Simulation summary

[DFT (r2SCAN)] NiPdSi4Zr2 in Pm: spectral reflectance at 589 nm = 52.94 %, refractive index at 589 nm = 3.620, absorption index k at 589 nm = 3.070, refractive index at 193 nm = 1.694, absorption index k at 193 nm = 2.594
[hybrid DFT (HSE06)] Cl4I2TeTl2 in I4/m: theoretical energy gap = 2.60 eV
[DFT (r2SCAN)] dicobalt phosphide (Co2P) in I4/mmm: ρ = 7.425 g/cm3, mean nearest-neighbour distance = 2.211 Å, lattice parameter a = 3.610 Å, lattice constant c = 5.109 Å, average nearest-neighbor distance at the 6-coordinate P site = 2.211 Å [experimental value: Co2P (Pnma): density = 7.55 g/cm³ (X-ray)]
[DFT (r2SCAN)] MgSi4Sr in P6/mmm: theoretical energy gap = 0.00 eV
[r2SCAN+rVV10] GeSbScSe4 in R3m, +1.6% (0001) biaxial strain, out-of-plane dimension fixed: theoretical minimum direct energy gap = 0.336 eV
[PET-MAD-S 1.6 (machine-learned potential)] Se3Sn2Te2Zn3 in R-3m (remark: without LO-TO splitting): ω_max(Γ) = 162 cm-1
[DFT (PBEsol)] B4CoNi7 in Amm2, +2% [001] uniaxial strain: average volume per atom = 8.5 A^3/atom
[GLLB-SC] CdI3Na in R-3, under biaxial strain of -2% in the (0001) plane: average electron effective mass = 0.35 m0
[DFT (PBEsol)] Cd3SeSn2Te4 in Imm2: E_f = -0.31 eV/atom
[DFT (r2SCAN)] In4O9Sr3 in R32: ρ = 6.091 g/cm3, mean nearest-neighbour distance = 2.216 Å, lattice parameter a = 5.801 Å, lattice constant c = 24.30 Å, average first-shell bond length around the Sr site = 2.547 Å
[SevenNet-l3i5 (machine-learned potential)] GaInNb2Pd4 in Pmmm: average volume per atom = 16.7 A^3/atom
[r2SCAN+rVV10] BaIn2O4 in R-3m: E_f = -2.10 eV/atom
[PET-OMat-S (machine-learned potential)] Al5Mn2Sc in I4/mmm, under biaxial strain of +0.8% in the (001) plane: energy relative to the unstrained structure = 1.211 meV per atom, half-trace of the in-plane stress tensor (compression negative) = 1.750 GPa
[r2SCAN+SOC] Au4Mo in C2/m: D(E) averaged from about 0.4 eV below to about 0.4 eV above E_F = 0.559 states/eV per atom, largest on-site spin moment = 2.124 μB, maximum magnitude of the site-projected orbital moment = 0.030 μB
[DFT (r2SCAN)] ordered In0.5Ga0.5N in Pmc21: average volume per atom = 13.4 A^3/atom
[hybrid DFT (HSE06)] Al4Hf4NiPd7 in P-43m: E_f = -0.91 eV/atom
[rigid-ion Morse (force field)] gadolinium oxide (Gd2O3) in P-4m2: average volume per atom = 17.7 A^3/atom [experimental value: Gd2O3 (Ia-3): volume = 15.70 Å³/atom (diffraction)]
[DFT (PBEsol)] RuSe6Sr3 in R-3c (remark: doubtful: the average over energy may be far from the value at the Fermi level itself, and can even change the other way): D(E) averaged from about 0.4 eV below to about 0.4 eV above E_F = 0.574 states/eV per atom
[DFT (r2SCAN)] Cu2GaMn in Fm-3m (remark: without LO-TO splitting): ω_max(Γ) = 234 cm-1
[TASK] 3R graphite (carbon), -2% [0001] uniaxial strain: spectral reflectance at 589 nm = 26.53 %, refractive index at 589 nm = 2.448, absorption index k at 589 nm = 1.200, refractive index at 193 nm = 0.814, absorption index k at 193 nm = 0.920 [experimental value: unstrained C (phase not stated): refractive index = 2.42 (at 589 nm, 4-coordinate polymorph)]
[DFT (PBEsol)] Co2Pt in P-3m1: lattice parameter a = 2.614 Å, lattice constant c = 6.223 Å, ρ = 14.11 g/cm3, mean nearest-neighbour distance = 2.468 Å
[PBE0] ordered In0.2Sc0.8N in I4/m, +1.5% (001) biaxial strain, out-of-plane dimension fixed: theoretical energy gap = 2.70 eV
[DFT (r2SCAN)] Ba3Fe2O9Pb in P-3m1 (remark: not the ground state; doubtful): spin polarization near the Fermi level = 72.83 %
[hybrid DFT (HSE06)] Al4CuRh3 in Pmmm: theoretical energy gap = 0.00 eV